MACE-MPA-0 (machine-learned potential) gives HfVMo2N2 in Amm2 an atomic volume of 12.7 Å3/atom. HSE predicts that tetragonal Zn5In2O8 in I-4m2, #119 has a density of 5.559 g/cm³, a mean nearest-neighbor separation of 1.974 Å, a lattice parameter a of 6.527 Å, a c-axis length of 9.598 Å and a mean first-shell distance ⟨R⟩ for the O site of 2.014 Å. DFT-LDA predicts that BP in P63/mmc (+1.5% biaxial strain in the (0001) plane, other dimensions held) has a calculated minimum vertical band gap of 0.803 eV. In the lab, BP (F-43m) shows a smallest direct gap of 4.25 eV (film, photo- and electroreflectance). SCAN0 predicts that cubic Ba2AlBiO6 in Fm-3m, #225 has a calculated minimum vertical band gap of 2.374 eV. MS2 gives tetragonal Pb3CdSe4 in P4/mmm, #123 an electronic DOS in a window of about ±0.2 eV centered on the Fermi energy of 0.014 states/eV per atom. GFN1-xTB (tight binding) gives monoclinic ordered In0.25Ga0.75P0.5As0.5 in Cm, #8 an atomic volume of 23.6 Å3/atom. r2SCAN+D3(BJ) predicts that tetragonal NaHO in P4/nmm, #129 has an onset energy of strong light absorption (abs. coeff. 10/μm) of 5.642 eV, a reflectance at 589 nm of 4.179 %, a real part of the complex refractive index at 589 nm of 1.514, an extinction coefficient at 589 nm of 0.000, a real part of the complex refractive index at 193 nm of 1.636 and an extinction coefficient at 193 nm of 0.213. Measurements on NaHO (orthorhombic, Cmcm) find a refractive index of 1.472 (at 589 nm, greatest principal value). GGA-PBEsol predicts that LaPt2Ge2 in I4/mmm has an atomic volume of 19.2 Å3/atom. HSE gives hexagonal ordered Ba0.5Sr0.5Si2 in P6/mmm, #191 a calculated Eg of 0.00 eV. ωB97X predicts that trigonal TiSnPtS6 in P3m1, #156 ((0001) biaxial strain, ε = -1.6%) has a calculated Eg of 5.33 eV. MS-B86bl gives Au4B in R-3m (-2.4% biaxial strain in the (0001) plane, other dimensions held) an electronic DOS in a window of about ±0.2 eV centered on the Fermi energy of 0.329 states/eV per atom. GGA-PBEsol gives rhombohedral ordered AlAs0.4Sb0.6 in R3m, #160 an orientationally averaged effective hole mass (harmonic average) of 0.193 m_0. vdW-DF2 predicts that tetragonal LuNb2Al4 in I4/mmm, #139 ((001) biaxial strain, ε = +3%) has an atomic volume of 19.8 Å3/atom. rev-vdW-DF2 predicts that Si3Te4 in R-3m has an atomic volume of 25.8 Å3/atom. vdW-DF-C09 predicts that rhombohedral SbGaSeTe2 in R3m, #160 (remark: without LO-TO splitting) has an ω_max(Γ) of 190 cm^-1. r²SCAN predicts that ZrNbC2 in P-3m1 has an enthalpy of formation of -0.88 eV atom⁻¹. rVV10 predicts that orthorhombic C2N2Te3 in Pnma, #62 ((100) biaxial strain, ε = +2.4%) has a conduction-band effective mass of 0.61 m_0. DFT-LDA predicts that tetragonal FeRh4AuGa2 in P4/mmm, #123 has a local orbital moment on the most magnetic species of 0.072 Bohr magnetons, a polycrystalline Poisson's ratio ν (Hill average) of 0.367, a polycrystalline longitudinal elastic wave velocity vl of 5.115 km s⁻¹, a transverse elastic wave velocity in the polycrystal of 2.342 km s⁻¹ and a θD from elastic constants of 330.2 K. MACE-MPA-0 (machine-learned potential) predicts that monoclinic PtRuNiSi3 in Pm, #6 (remark: doubtful: it relaxed to a cell whose proportions differ from the given one's by over 8%) has an atomic volume of 13.2 Å3/atom. PET-OMat-S (machine-learned potential) predicts that monoclinic FeWS2Se2 in C2/m, #12 (remark: doubtful: it includes the strain energy of another functional's geometry) has an enthalpy of formation of -0.30 eV atom⁻¹. MACE-MPA-0 (machine-learned potential) gives tetragonal Ni6PdCo in P4/mmm, #123 (remark: without LO-TO splitting) an ω_max(Γ) of 259 cm^-1. PET-OMAD-S (machine-learned potential) predicts that tetragonal Au4Ge in I4/m, #87 has a Voigt–Reuss–Hill shear modulus of 13.24 GPa, an isotropic Young's modulus in the Voigt–Reuss–Hill (VRH) scheme of 38.46 GPa, a second-order elastic constant C11 of 148.7 GPa, a second-order elastic constant C12 of 132.2 GPa, a second-order elastic constant C13 of 127.4 GPa and a second-order elastic constant C33 of 145.3 GPa. GGA-PBEsol predicts that Pb5SnSe6 in P-3m1 has an atomic volume of 28.1 Å3/atom. PET-MAD-S 1.6 (machine-learned potential) gives trigonal V2PdAgS4 in P312, #149 a second-order elastic constant C44 of 17.26 GPa, a polycrystalline Poisson's ratio ν (Hill average) of 0.321, a polycrystalline longitudinal elastic wave velocity vl of 5.311 km s⁻¹, a transverse elastic wave velocity in the polycrystal of 2.726 km s⁻¹ and a θD from elastic constants of 356.8 K.